Computed values

When Ta2W7 (P-1) is calculated with r2SCAN, the volume is 16.3 Å³/atom. We ran r2SCAN+D4 on La6GaTe5 (P-3m1) and found that its volume is 33.6 Å³/atom. We ran r2SCAN on hexagonal Tm2Fe2Br (P6_3/mmc, hexagonal) and found that its volume is 20.8 Å³/atom. When Ca15RuO16 (Im-3m) is calculated with r2SCAN, the volume is 13.4 Å³/atom. We ran r2SCAN+rVV10 on monoclinic SrLa2Ga2ZrN6 (Cc, monoclinic) and found that its volume is 14.8 Å³/atom. When monoclinic LaCuOI2 (P2_1/m, monoclinic) is calculated with r2SCAN, the volume is 27.9 Å³/atom. When Zr5Cd4PbB8 (R3m) is calculated with r2SCAN, the volume is 14.4 Å³/atom. When tetragonal Hf3Nb2Sb3 (P4/nmm, tetragonal) is calculated with r2SCAN, the volume is 21.4 Å³/atom. We ran r2SCAN on monoclinic TiO(OH)2 (metatitanic acid) (P2_1/c, monoclinic) and found that its volume is 9.8 Å³/atom. We ran PBEsol on monoclinic Rh6CuIn5 (C2/m, monoclinic) and found that its volume is 15.6 Å³/atom. When pyrochlore gadolinium stannate is calculated with r2SCAN, the volume is 13.1 Å³/atom. We ran r2SCAN on cubic NbIrSi (F-43m, cubic) and found that its volume is 17.3 Å³/atom. In the lab, NbIrSi (Pnma) shows a volume of 14.76 Å³/atom (diffraction).